Computed values

| compound | symmetry | case | theory | theoretical bandgap [eV] | experiment |
|---|---|---|---|---|---|
| Cs2HfI6 | Fm-3m | - | DFT-HSE06 | 3.03 | - |
| BaLaO(BO$_{3}$) | P$\bar{6}$m2 | - | DFT-HSE06 | 4.53 | - |
| Cu$_{2}$C$_{6}$N$_{5}$H$_{4}$Br | Cc | - | DFT-HSE06 | 2.41 | - |
| Rb2GaBiH2 | Imm2 | - | r2SCAN+rVV10 | 1.39 | - |
| YPd$_{2}$Ga$_{3}$ | P6/mmm | - | DFT (LDA) | 0.00 | - |
| Sr$_{3}$WO$_{6}$ | P2$_{1}$/c | - | DD-r2SCANH with spin-orbit coupling | 5.58 | - |
| K2Al2As2O7 | R-3m | - | DD-r2SCANH with spin-orbit coupling | 7.65 | - |
| TiCoAs$_{2}$ | P$\bar{3}$m1 | - | DFT-r2SCAN | 0.00 | - |
| ordered Hf$_{0.5}$Zr$_{0.5}$O$_{2}$ | P2$_{1}$/c | - | DFT-r2SCAN | 4.47 | - |
| Na$_{2}$HfSe$_{3}$ | C2/m | start: r²SCAN | GW (G0W0 from r2SCAN) | 2.95 | - |
| Tl4(I2)(IO3)2I2 | C2/m | - | r2SCAN+rVV10 | 1.41 | - |
| ScPO$_{4}$ | Cmcm | - | DFT-HSE06 | 5.43 | ScPO4 (I41/amd): optical gap = 7.5 eV (powder, exciton peak in VUV luminescence excitation spectrum) |
| LiSr$_{2}$CuH$_{6}$ | Pm$\bar{3}$m | - | DFT-HSE06 | 1.32 | - |
| Ba$_{2}$Ti$_{2}$SiO$_{8}$ | Pc | - | DFT-r2SCAN | 4.18 | - |
| rhombohedral Bi<sub>2</sub>ZnSrNa<sub>2</sub> | #166 | - | DFT-HSE06 | 0.56 | - |
| YRh2 | Fd-3m | - | DFT-PBEsol | 0.00 | - |
| Na$_{2}$BaMg(CO$_{3}$)$_{2}$F$_{2}$ | P$\bar{3}$m1 | - | DFT-HSE06 | 6.19 | - |
| LiScMgSb$_{2}$ | P3m1 | - | DFT-HSE06 | 0.55 | - |
| Rb$_{2}$Cd$_{2}$TeO$_{6}$ | C2/m | - | DD-r2SCANH with spin-orbit coupling | 4.86 | - |
| LiB$_{2}$N$_{2}$I | Imm2 | - | DFT-HSE06 | 4.88 | - |
| calcite-type AlBO$_{3}$ | - | - | r2SCAN+rVV10 | 6.88 | - |
| Zr$_{2}$O$_{3}$(CNO)$_{2}$ | P$\bar{1}$ | - | DFT-HSE06 | 4.61 | - |
| Cs7RbTe2S10 | P1 | - | DFT-HSE06 | 2.24 | - |
| LiSbTeO$_{6}$ | P312 | - | DFT-r2SCAN | 3.16 | - |